Calculated properties

crystal, symmetry, theory, calculated electronic band gap [eV], experiment
NaCuSn2F10·2H2O, "P1, triclinic", HSE, 1.84, -
Nb7C2, C2/m, r²SCAN, 0.00, -
lithium zinc antimonide, "F-43m, cubic", G0W0 with spin-orbit coupling, 1.02, -
MgSb2O6, P42/mnm, HSE, 3.20, "band gap 4.05 eV (powder, UV-vis diffuse reflectance)"